DFT results

Crystal & Space group & Case & Functional & Remark & Result & experiment \\
\hline
CaPdAl4 & Cmcm & - & PET-OMat-S (machine-learned potential) & - & wavenumber of the lowest-lying optical phonon at the Brillouin zone centre (negative if imaginary) 88.67 cm⁻¹ & - \\
ZnBr3 & C2 & on the lattice of CdBr3 & TASK & doubtful & reciprocal of the direction-averaged inverse hole effective mass 2.942 mₑ & - \\
NbWCo10 & P312 & at 3 GPa & DFT-r2SCAN & - & length of lattice vector a 4.383 Å; c-axis lattice parameter 8.248 Å; density ρ 10.48 g/cm3; average distance from each atom to its closest neighbor 2.486 Å; distance from cobalt to the closest atom in its first coordination shell 2.454 Å; maximum first-shell bond length around cobalt 2.596 Å & - \\
Ni$_2$SrGe$_2$ & I4/mmm, no. 139 & - & DFT-r2SCAN & - & heat of formation -0.53 eV/atom & - \\
ZrPbN$_2$ & R$\bar{3}$m, no. 166 & - & DFT (LDA) & doubtful: the gap is so narrow that the bands may be inverted & reciprocal of the direction-averaged inverse hole effective mass 0.338 mₑ & - \\
hexagonal La$_2$O$_3$ & - & - & LDA+U & - & calculated bandgap 3.73 eV & band gap 5.5 eV (optical edge) \\
Mg$_2$Pb$_5$Se$_2$Te$_5$ & R3m, no. 160 & +1% biaxial strain in the (0001) plane & SevenNet-0 (machine-learned potential) & - & E(ε) − E(0) 1.031 meV per atom; direction-averaged in-plane stress σ$_{ip}$ (positive for tension) 0.525 GPa & - \\
Sn$_3$TiS$_8$ & P3m1, no. 156 & -2% uniaxial strain along [1-100] & SevenNet-l3i5+D3(BJ) (machine-learned potential) & - & E(ε) − E(0) 3.007 meV per atom; axial stress under uniaxial loading (tensile positive) -2.222 GPa & - \\
Hg$_2$Cd$_4$SeTe$_5$ & Cm, no. 8 & at 3 GPa & DFT-r2SCAN & - & mean atomic volume 32.2 Å^3/atom & - \\
cubic TiBaO$_3$ & Pm$\bar{3}$m, no. 221 & +1.5% shear strain between [001] and [110] & DFT-r2SCAN & - & calculated smallest direct gap 2.229 eV & unstrained TiBaO3 (Pm-3m): band gap 3.41 eV (thermal gap from high-temperature equilibrium conductivity (above 600 C), conductivity minimum vs PO2) \\
Ga2SbNAs2 & P3m1 & on the lattice of Ga2AlNAs2 & DFT-HSE06 & - & calculated bandgap 0.00 eV & - \\
U2Co3Al & P63/mmc & - & DFT-r2SCAN & - & heat of formation -0.21 eV/atom & - \\
TaI$_3$Br & C2/m, no. 12 & - & HSE06+D3(BJ) & - & heat of formation -0.94 eV/atom & - \\
ZnGeP2 & Aem2 & - & B1WC & - & calculated bandgap 0.94 eV & ZnGeP2 (I-42d): band gap 2.0 eV (single crystal, absorption edge and electroreflectance) \\
CoLi$_3$C$_4$ & Immm, no. 71 & - & DFT-r2SCAN & - & calculated bandgap 0.00 eV & - \\
CAsF₅N₂OSe₂ & P2₁/c & fixed CAsF₅N₂OS₂ cell & HSE06+D3 & - & calculated smallest direct gap 3.284 eV & - \\
RuHf$_2$Ge & P2$_1$/m, no. 11 & - & DFT-r2SCAN & - & mean atomic volume 18.4 Å^3/atom & - \\
Ni$_2$Pd$_2$Co$_4$Fe$_{11}$Mn & I4mm, no. 107 & on the lattice of MnFe11Pt4Pd2Ni2 & DFT-r2SCAN & - & magnetic moment 2.29 μB/atom & - \\
Fe$_2$Si & P$\bar{3}$m1, no. 164 & +0.8% uniaxial strain along [0001] & PBEsol+DMFT & - & largest long-lived d-shell local moment in the paramagnetic state 2.302 μB; maximum short-time (τ = 0) d-shell moment 2.573 μB & - \\
PdTe$_2$Br$_6$ & P$\bar{1}$, no. 2 & at 8 GPa & HSE06+D3(BJ) & - & calculated bandgap 1.49 eV & - \\
CuScF4 & P-43m & at 4 GPa & rev-vdW-DF2 & - & mean atomic volume 15.1 Å^3/atom & - \\
double perovskite La$_2$MgGeO$_6$ & - & - & TM & doubtful & reciprocal of the direction-averaged inverse hole effective mass 1.745 mₑ & - \\
PbTh & I4$_1$/amd, no. 141 & - & r2SCAN+SOC & - & heat of formation -0.39 eV/atom & - \\
Co$_3$MnHf$_2$ & R$\bar{3}$m, no. 166 & -1% biaxial strain in the (0001) plane & DFT-PBEsol & - & length of lattice vector a 4.829 Å; c-axis lattice parameter 11.60 Å; density ρ 12.52 g/cm3; average distance from each atom to its closest neighbor 2.516 Å; distance from hafnium to the closest atom in its first coordination shell 2.782 Å; maximum first-shell bond length around hafnium 2.945 Å & - \\
ordered In$_{0.2}$Al$_{0.8}$N & Imm2, no. 44 & - & DFT-r2SCAN & doubtful & reciprocal of the direction-averaged inverse hole effective mass 1.111 mₑ & - \\
Ga$_{12}$Hf & Fm$\bar{3}$m, no. 225 & - & PET-OMAD-S (machine-learned potential) & - & mean atomic volume 22.1 Å^3/atom & - \\
Ce$_2$S$_2$Cl$_5$ & Cmmm, no. 65 & - & SevenNet-0 (machine-learned potential) & - & wavenumber of the lowest-lying optical phonon at the Brillouin zone centre (negative if imaginary) 42.94 cm⁻¹ & - \\
V$_3$Se$_4$ & P$\bar{1}$, no. 2 & +1.5% uniaxial strain along [001] & DFT-PBEsol & - & mean atomic volume 17.1 Å^3/atom & unstrained V3Se4 (C2/m): volume 18.24 Å³/atom (diffraction) \\
Ti4NiRh & P4/mmm & - & SevenNet-0 (machine-learned potential) & - & elastic stiffness coefficient c$_{44}$ 39.18 GPa; Hill-averaged Poisson ratio 0.397; longitudinal wave velocity of the polycrystalline aggregate 5.870 km s⁻¹; aggregate shear-wave velocity V$_S$ 2.428 km s⁻¹; θ$_D$ from the mean sound velocity 331.2 K & - \\
ZnPd$_3$Sc$_2$Si$_4$ & P$\bar{4}$m2, no. 115 & - & DFT-r2SCAN & - & incompressibility 137 GPa & - \\
Zn2CdPb4STe6 & Cm & - & DFT-r2SCAN & - & heat of formation -0.44 eV/atom & - \\
TaSnTiS$_6$ & P3m1, no. 156 & +1% uniaxial strain along [11-20], other dimensions held & N12 & - & mean density of states in a window of roughly ±0.2 eV centred on E$_F$ 0.333 states/eV per atom & - \\